DFT results

compound; space group; case; experiment; method; volume per atom [A^3/atom]
GaCBr; P-3m1; -; -; rev-vdW-DF2; 17.2
trigonal HfTi2CN2; P3m1; +2.4% biaxial strain in the (0001) plane; -; TPSS; 10.9
tetragonal GeSiO4; P-42_1m; -; -; MACE-MPA-0 (machine-learned potential); 8.9
monoclinic AlGaLi2O4; C2/m; +1% biaxial strain in the (001) plane; -; GGA-PBEsol; 8.7
hexagonal Zr2SrBaS6; P-6m2; at 2 GPa; -; PET-OMat-S (machine-learned potential); 24.2
tetragonal PbZnPdRu; P4mm; +0.8% biaxial strain in the (001) plane; -; GGA-PBE; 17.3
cubic PbRbI3; Pm-3m; at 2 GPa; -; MACE-MPA-0 (machine-learned potential); 47.3
hexagonal NbSiC2; P6_3mc; at 10 GPa; -; r²SCAN; 11.8
monoclinic WNbTa4CN5; Pm; +2.25% uniaxial strain along [010]; -; GGA-PBE; 11.7
chalcopyrite GaCuS2; I-42d; -; volume = 18.75 Å³/atom (diffraction); PW91; 19.4
monoclinic AlB3N4; C2/m; at 4 GPa; -; r²SCAN+D3(BJ); 8.9
beta-Co; -; -; volume = 11.17 Å³/atom (diffraction); LDA; 10.0